DFT results

When monoclinic SnGeSi$_4$O$_{12}$ (space group C2) (-2.4% biaxial strain in the (001) plane, other dimensions held) is calculated with PBEsol, the elastic strain energy is 4.553 meV/atom and the avg. in-plane stress (+ = tension) is -1.885 GPa. We ran LAK on A15 HgTi$_3$ (space group Pm$\bar{3}$n) (remark: doubtful: the average over energy may be far from the value at the Fermi level itself, and can even change the other way) and found that its N(E) within ~0.2 eV of E$_F$ is 0.765 states/eV per atom. When trigonal Sn$_4$S$_3$Se$_5$ (space group P3m1) (on the lattice of Mo4S3Se5) is calculated with PBE+D3(BJ), the N(E) within ~0.4 eV of E$_F$ is 0.601 states/eV per atom. When a nanosheet of niobium diselenide (NbSe$_2$) (+0.5% uniaxial strain in its plane, at right angles to a shortest lattice vector) is calculated with PBE (remark: without LO-TO splitting), the maximum zone-center phonon frequency (no LO-TO splitting) is 284 cm⁻¹. We ran MACE-MPA-0 (machine-learned potential) on rhombohedral LaCd$_2$SbO$_6$ (space group R$\bar{3}$) and found that its Voigt–Reuss–Hill shear modulus is 56.21 GPa, its VRH-averaged elastic modulus E is 146.8 GPa, its second-order elastic constant C$_{11}$ is 228.8 GPa, its second-order elastic constant C$_{12}$ is 104.5 GPa, its second-order elastic constant C$_{13}$ is 81.58 GPa and its second-order elastic constant C$_{33}$ is 165.5 GPa. When rhombohedral Si$_5$Ge$_2$Sn$_3$ (space group R3m) is calculated with LDA, the volume per atom is 24 Å³ per atom. We ran GW (G0W0 from PBE) on hexagonal Ga$_2$SeS (space group P$\bar{6}$m2) and found that its calculated direct band gap is 2.233 eV. When Ag2MgHgAs2S6 (space group P1) is calculated with PET-OMat-S (machine-learned potential), the volume per atom is 23 Å³ per atom. We ran WC on a sheet of MoReSe4 (+1% biaxial strain in its plane) and found that its N(E) within ~0.2 eV of E$_F$ is 0.439 states/eV per atom. We ran PBEsol on monoclinic Nb$_3$TaP$_4$ (space group Cc) (Cc order with 38% unlike pairs) and found that its mass per unit volume is 7.791 g cm⁻³, its mean nearest-neighbor separation is 2.517 angstrom, its lattice parameter a is 9.373 angstrom, its lattice constant b is 9.374 angstrom, its unit cell dimension c is 6.127 angstrom and its conventional unit cell angle β is 112.5 °. When simple cubic Bi (space group Pm-3m) is calculated with LDA+SOC, the N(E) within ~0.2 eV of E$_F$ is 0.602 states/eV per atom and the average Fermi velocity is 12.11 10⁵ m/s. We ran PBE+U on Fe2TeO6 (space group P42/mnm) and found that its E$_f$ is -1.6 eV per atom. We ran PBE on rhombohedral Al$_2$PSb (space group R3m) (+1.6% biaxial strain in the (0001) plane, other dimensions held) and found that its calculated bandgap is 0.3 eV. Experimentally, InP (F-43m) has a = 5.88 Å (diffraction) and a density of 4.79 g/cm³ (300 K). We ran PBE on indium phosphide (InP) and found that its lattice parameter a is 5.947 angstrom, its mass per unit volume is 4.605 g cm⁻³ and its mean nearest-neighbor separation is 2.575 angstrom. We ran PBEsol on monoclinic Al$_2$GaScN$_4$ (space group Cm) (-4.5% uniaxial strain along [010], other dimensions held) and found that its harmonic average of the effective mass of holes over crystal directions is 1.138 m_e, its elastic strain energy is 25.10 meV/atom and its uniaxial tensile stress (negative in compression) is -15.74 GPa. In experiments on ZnO (P63mc), the volume is 11.90 Å³/atom (293 K, diffraction). When rock-salt zinc oxide is calculated with PBE, the volume per atom is 10 Å³ per atom. In the lab, unstrained SiO2 (P3221) shows a volume of 12.56 Å³/atom (298 K, diffraction). We ran MACE-MPA-0 (machine-learned potential) on orthorhombic silica (SiO$_2$) (space group Pna2$_1$) (+3% uniaxial strain along [001]) and found that its volume per atom is 16 Å³ per atom. When cubic Cu$_4$NbTi (space group F$\bar{4}$3m) is calculated with MACE-MPA-0 (machine-learned potential), the bulk elastic modulus is 145 GPa. When orthorhombic B$_4$N$_3$P (space group Imm2) is calculated with GFN1-xTB (tight binding), the wavenumber of the lowest-lying optical phonon at the Brillouin zone centre (negative if imaginary) is -309.1 cm⁻¹. We ran PBE+D3(BJ) on hexagonal Mo$_3$WS$_8$ (space group P$\bar{6}$m2) (-1% biaxial strain in the (0001) plane) and found that its volume per atom is 17 Å³ per atom. We ran LDA on hexagonal VNaSeS (space group P$\bar{6}$m2) (remark: without LO-TO splitting) and found that its maximum zone-center phonon frequency (no LO-TO splitting) is 451 cm⁻¹. When monoclinic AlGaSc$_2$O$_6$ (space group Cm) (-1% uniaxial strain along [010]) is calculated with PBEsol, the elastic strain energy is 0.980 meV/atom and the uniaxial tensile stress (negative in compression) is -2.915 GPa. We ran PET-OMat-S (machine-learned potential) on rhombohedral Zn$_2$KBO$_3$Cl$_2$ (space group R32) (-0.8% biaxial strain in the (0001) plane) and found that its volume per atom is 21 Å³ per atom. When monoclinic Mo$_3$WO$_{12}$ (space group Pm) is calculated with BLYP, the calculated direct band gap is 2.255 eV. We ran HSE06+D3(BJ) on tetragonal SrRb$_4$Se$_2$F$_2$ (space group P4/mmm) and found that its calculated direct band gap is 2.071 eV. We ran PBE on Ti3P2S3 (space group P-62m) and found that its N(E) within ~0.2 eV of E$_F$ is 0.292 states/eV per atom. We ran PBEsol on MgZn3S4 (space group P3m1) (+0.75% biaxial strain in the (0001) plane) and found that its wavenumber of the lowest-lying optical phonon at the Brillouin zone centre (negative if imaginary) is 51.26 cm⁻¹. When monoclinic NbTaN$_2$ (space group C2/m) (-2.4% uniaxial strain along [100], other dimensions held) is calculated with PBE, the N(E) within ~0.2 eV of E$_F$ is 0.359 states/eV per atom, the elastic strain energy is 10.07 meV/atom and the uniaxial tensile stress (negative in compression) is -12.00 GPa. We ran GW (G0W0 from PBE) on tetragonal InRbTe$_2$ (space group I4/mcm) and found that its calculated bandgap is 1.9 eV. Experiment gives MgS (Fm-3m) at ambient pressure a highest zone-centre phonon of 240 cm⁻¹ (infrared spectroscopy). When hexagonal magnesium sulfide (MgS) (space group P6$_3$mc) (at 4.5 GPa) is calculated with PBEsol (remark: without LO-TO splitting), the maximum zone-center phonon frequency (no LO-TO splitting) is 446 cm⁻¹. We ran PET-MAD-S 1.6 (machine-learned potential) on rhombohedral Pb$_2$NI (space group R$\bar{3}$m) and found that its second-order elastic constant C$_{44}$ is 28.84 GPa, its Hill-averaged Poisson ratio is 0.334, its longitudinal sound speed in the polycrystalline material is 2.985 km s⁻¹, its polycrystalline shear wave velocity is 1.491 km s⁻¹ and its Debye temperature from elastic constants is 167.6 K. We ran MACE-MPA-0 (machine-learned potential) on σ-Ta2Al (space group P42/mnm) (+1% uniaxial strain along [110]) and found that its elastic strain energy is 1.164 meV/atom and its uniaxial tensile stress (negative in compression) is 2.181 GPa.